## ordered Mg₀.₇₅Hg₀.₂₅Se (space group No. 215)
r²SCAN results
volume: 27.0 Å³ per atom

## ZrBrCl (space group No. 11), 2D sheet, 1L nanosheet
r2SCAN+D3(BJ)-ATM results
remark: doubtful
mean electron mass: 0.61 electron masses

## HfCuGe₂ (100) (space group No. 129), 5.6 Å slab
HSE results
calculated band gap: 0.00 eV
lab value: bulk HfCuGe2 (P4/nmm): band gap 0 eV (a metal, no gap)

## Mg₂ZrRh (space group No. 99)
r²SCAN results
lattice constant a: 3.238 Å
lattice constant c: 7.423 Å
density: 5.181 g/cm³
mean distance to the nearest neighbour: 2.837 Å
shortest distance between two atoms: 2.728 Å

## Cs₂As₃ (space group No. 69)
vdW-DF3-opt1 results
energy of formation: -0.49 eV per atom

## Mn3Fe6Co4Ni2 (space group P-1)
MEAM (force field) results
bulk modulus: 177 GPa

## Hf4ZrTiN6 (space group P3), neutral Ti-on-Hf antisite (site 1 of 2), 36-atom cell
GGA-PBEsol results
density of states within about 0.4 eV of the Fermi level: 0.291 states/eV per atom

## La₃YPo₄ (space group No. 221)
GGA-PBEsol results
density of states within about 0.4 eV of the Fermi level: 0.741 states/eV per atom
highest zone-centre vibration of the computed cell: 140.2 cm⁻¹
shear modulus (Hill average): 13.74 GPa
Young's modulus (Hill average): 38.06 GPa
Poisson's ratio (Hill average): 0.385

## ordered Cs₀.₂₅Rb₀.₇₅Au (space group No. 166)
AM05 results
remark: doubtful: it includes the strain energy of another functional's geometry
energy of formation: -0.09 eV per atom

## Sc₂IrCu (space group No. 225), neutral scandium antisite on the iridium site, supercell of 32 atoms
r²SCAN results
density of states within about 0.4 eV of the Fermi level: 0.573 states/eV per atom

## K₃Ag₃Sb₂ (space group No. 166)
vdW-DF3-opt2 results
energy of formation: -0.35 eV per atom

## SbPS4 (space group C2221)
GGA-PBEsol results
calculated band gap: 1.66 eV

## Nb4VRu (space group P4/mmm), Cu substituting for Ru, 1 in 4
PBEsol+DMFT results
largest lasting moment of a d shell in the paramagnet: 0.336 μB
largest instantaneous moment of a d shell: 1.883 μB

## SnSi3Ge4C8 (space group Fmm2)
HSE results
density: 5.243 g/cm³
mean distance to the nearest neighbour: 1.939 Å
lattice constant a: 6.419 Å
lattice constant b: 6.424 Å
lattice constant c: 18.11 Å
mean distance from Si to its 4 nearest neighbours: 1.907 Å

## Ta₅Mn₄Rh (space group No. 123)
MACE-MPA-0 (machine-learned potential) results
shear modulus (Hill average): 82.87 GPa
Young's modulus (Hill average): 222.2 GPa
elastic constant C11: 378.6 GPa
elastic constant C12: 159.9 GPa
elastic constant C13: 194.4 GPa
elastic constant C33: 260.2 GPa

## Pb₆STe₅ (space group No. 164), bismuth atom occupying a lead lattice site (site 2 of 3), 1 out of 24
r²SCAN results
lattice constant a: 4.556 Å
lattice constant c: 22.28 Å
mean distance from the doped site to its 6 nearest neighbours: 3.180 Å
change in volume per atom: 0.003 %

## Ni15Sn4Sb (space group P4/mmm), Bi substituting for Sn (site 1 of 2), 12.5% Bi
SOGGA results
remark: doubtful: the average over energy may be far from the value at the Fermi level itself, and can even change the other way
density of states within about 0.4 eV of the Fermi level: 0.644 states/eV per atom

## TiPd₁₄Sn (space group No. 123), neutral palladium vacancy (site 5 of 5), supercell of 32 atoms
r2SCAN+D3(BJ)-ATM results
density of states within about 0.4 eV of the Fermi level: 0.884 states/eV per atom

## Ba₂SnBi₂ (space group No. 9), lanthanum atom occupying a barium lattice site (7-fold site), 1 out of 12
r2SCAN+SOC results
remark: doubtful: it includes the strain energy of another functional's geometry
substitution energy: 0.52 eV

## Lu₄Ru₇Ge₆ (space group No. 229), neutral ruthenium vacancy (4-fold site), 34-atom cell, chemical potentials of the pure elements
HSE results
remark: doubtful: it includes the strain energy of another functional's geometry
defect formation energy: 1.92 eV

## Hf₆SiBi₂ (space group No. 157), neutral bismuth vacancy, supercell of 27 atoms
LAK results
density of states within about 0.4 eV of the Fermi level: 0.527 states/eV per atom

## MnPd₆Ni (space group No. 123), iron atom occupying a nickel lattice site, 1 out of 4
r²SCAN results
lattice constant a: 3.872 Å
lattice constant c: 7.747 Å
mean distance from the doped site to its 12 nearest neighbours: 2.722 Å
change in volume per atom: 0.502 %

## Zr₅Al₃N (space group No. 193), carbon atom occupying a nitrogen lattice site, 1 out of 4
GAM results
remark: doubtful: it includes the strain energy of another functional's geometry
substitution energy: 1.85 eV

## Au₄In₃SnSb₄ (space group No. 8)
SOGGA11 results
density of states within about 0.4 eV of the Fermi level: 0.354 states/eV per atom